Computed values

We ran PBEsol on tetragonal ordered Ge0.5Si0.5C (P-4m2) and found that its elastic Debye temperature is 881.0 K.
When MoP (P-6m2) is calculated with r2SCAN, the volume is 14 Å³ per atom. As measured, it has a volume of 14.35 Å³/atom (diffraction).
When cubic RuCu2Al (Fm-3m) is calculated with PBEsol, the resistivity times mean free path, ρλ (mean over directions) is 9.715 10⁻¹⁶ Ω m².
We ran MS2 on orthorhombic MoAg2 (Immm) and found that its calculated band gap is 0.0 eV.
We ran PET-MAD-S 1.6 (machine-learned potential) on tetragonal AlBN2 (P-4m2) and found that its volume is 8 Å³ per atom.
When tetragonal RhCuAl2 (P4/mmm) is calculated with PBEsol, the density is 7.013 g/cm³, the mean distance to the nearest neighbour is 2.567 Å, the lattice constant a is 2.962 Å, the lattice constant c is 5.947 Å and the mean distance from the Cu site to its 8 nearest neighbours is 2.566 Å.
When cubic Pt (platinum) (Fm-3m) (-0.8% [110] uniaxial strain) is calculated with r2SCAN, the resistivity at 300 K is 10 μΩ cm. When unstrained Pt (Fm-3m) is measured, the resistivity is 10.7 μΩ cm (bulk value).
When rhombohedral perovskite potassium niobate is calculated with PBEsol, the density is 4.663 g/cm³, the mean distance to the nearest neighbour is 2.072 Å, the lattice constant a is 5.655 Å, the lattice constant c is 6.944 Å and the mean distance from the K site to its 6 nearest neighbours is 2.791 Å. In experiments on KNbO3 (Amm2), the density is 4.59 g/cm³ (298 K).
We ran r2SCAN on rhombohedral VMo2B6 (R-3m) (remark: doubtful: it includes the strain energy of another functional's geometry) and found that its energy of mixing from VB2 and MoB2 in the P6/mmm structure is 8.533 meV/atom.
We ran EAM (force field) on trigonal AgCuAl2 (P3m1) (remark: doubtful: it relaxed to a cell whose proportions differ from the given one's by over 8%) and found that its shear modulus (Hill average) is 30.84 GPa, its Young's modulus (Hill average) is 83.99 GPa, its elastic constant C11 is 163.5 GPa, its elastic constant C12 is 93.83 GPa, its elastic constant C13 is 71.34 GPa and its elastic constant C33 is 125.8 GPa.
When rhombohedral MoVC2 (R3m) is calculated with PBE, the density of states within about 0.2 eV of the Fermi level is 0.688 states/eV per atom and the mean Fermi velocity is 3.368 10⁵ m/s.
When α-boron suboxide (biaxially strained by -2% in the (0001) plane) is calculated with PBEsol, the strain normal to the (0001) plane is 0.498 %.
We ran PBEsol on beta-silicon carbide and found that its longitudinal speed of sound in a polycrystal is 12.10 km/s, its transverse speed of sound in a polycrystal is 7.630 km/s and its elastic Debye temperature is 1147 K. Experiment gives it a longitudinal speed of sound of 11.2 km/s (cubic) and a Debye temperature of 1200 K (3C, quoted as acoustic-phonon Debye temperature, approximate). Experiment gives SiC (phase not stated) a transverse speed of sound of 7.27 km/s.
We ran PBEsol on tetragonal Al3PSb2 (I-4m2) and found that its shear modulus (Hill average) is 32.49 GPa, its Young's modulus (Hill average) is 83.04 GPa, its elastic constant C11 is 113.2 GPa, its elastic constant C12 is 28.00 GPa and its elastic constant C13 is 47.14 GPa.
When dolomite CaMgC2O6 is calculated with PBEsol (remark: without LO-TO splitting), the top optical phonon is 1442 cm⁻¹. When CaMgC2O6 (R-3) is measured, the highest zone-centre phonon is 1441 cm⁻¹ (295 K, Raman).
When ScAlN2 (P-4m2) is calculated with PBE, the energy of formation is -1.4 eV per atom.
We ran PET-OMAD-S (machine-learned potential) on trigonal ordered Cd0.5Hg0.5S (P3m1) and found that its volume is 25 Å³ per atom.
When hexagonal TaW2CN2 (P-6m2) is calculated with PBEsol (remark: without LO-TO splitting), the top optical phonon is 701 cm⁻¹.
We ran LDA on ε-ZrH2 (I4/mmm) and found that its elastic constant C13 is 119.8 GPa, its elastic constant C33 is 161.3 GPa, its elastic constant C44 is 37.54 GPa, its Poisson's ratio (Hill average) is 0.388, its longitudinal speed of sound in a polycrystal is 5.752 km/s and its transverse speed of sound in a polycrystal is 2.463 km/s.
When MgZnO2 (R3m) is calculated with PBEsol, the shear modulus (Hill average) is 41.97 GPa, the Young's modulus (Hill average) is 113.9 GPa, the elastic constant C11 is 213.1 GPa, the elastic constant C12 is 105.0 GPa and the elastic constant C13 is 84.59 GPa.
When cubic Sr3NSb (Pm-3m) (cell parameters taken from Ca3NSb) is calculated with PBEsol (remark: without LO-TO splitting), the top optical phonon is 332 cm⁻¹.
We ran PBEsol on rhombohedral Ba2N (dibarium nitride) (R-3m) and found that its resistivity times mean free path, ρλ (in the basal plane) is 21.72 10⁻¹⁶ Ω m² and its resistivity times mean free path, ρλ (along c) is 84.17 10⁻¹⁶ Ω m².
When tetragonal ordered Ga0.25Al0.75N (P-4m2) is calculated with PBEsol, the density is 4.010 g/cm³, the mean distance to the nearest neighbour is 1.901 Å, the lattice constant a is 3.120 Å, the lattice constant c is 8.795 Å and the mean distance from the N site to its 4 nearest neighbours is 1.909 Å.
When tetragonal ordered Sc0.5In0.5N (P-4m2) (biaxially strained by +1% in the (001) plane) is calculated with PBEsol, the lattice constant a is 3.529 Å, the lattice constant c is 4.761 Å, the density is 5.259 g/cm³, the mean distance to the nearest neighbour is 2.111 Å, the shortest distance from N to its first shell of neighbours is 2.092 Å and the longest distance from N to its first shell of neighbours is 2.166 Å.